Computed values

[r2SCAN+SOC] CoSn2 in I4/mcm, +2.4% uniaxial strain along [100]: average volume per atom = 18.3 Å³ per atom [lab value: unstrained CoSn2 (I4/mcm): volume 18.42 Å³/atom (diffraction)]
[PBEsol] Sc3GaN in P63/mmc: average volume per atom = 16.7 Å³ per atom
[r2SCAN+D4] Al2As2GaSb in Imm2, +2.4% biaxial strain in the (010) plane: average volume per atom = 25.4 Å³ per atom
[HSE12] CoIrMgZr in F-43m, -1.5% biaxial strain in the (110) plane: average volume per atom = 15.0 Å³ per atom
[LDA] quartz (O2Si) in P3_221: average volume per atom = 12.1 Å³ per atom [lab value: volume 12.56 Å³/atom (298 K, diffraction)]
[HSE06] Rb2Se in Fdd2: average volume per atom = 42.1 Å³ per atom [lab value: Rb2Se (Fm-3m): volume 42.97 Å³/atom (diffraction)]
[sX-LDA] Be5Se2Te3 in I-4m2, at 12 GPa: average volume per atom = 17.1 Å³ per atom
[PBEsol] PtAu2Zn in I-4m2: average volume per atom = 15.6 Å³ per atom
[HSEsol] Cr2Ta3 in I4/mmm: average volume per atom = 15.0 Å³ per atom
[r2SCAN] Al4Ni in R-3m: average volume per atom = 14.5 Å³ per atom
[TPSS] B1 BaO, at 8 GPa: average volume per atom = 19.5 Å³ per atom
[r2SCAN] LaSF in R-3m: average volume per atom = 23.4 Å³ per atom [lab value: LaSF (P4/nmm): volume 19.09 Å³/atom (diffraction)]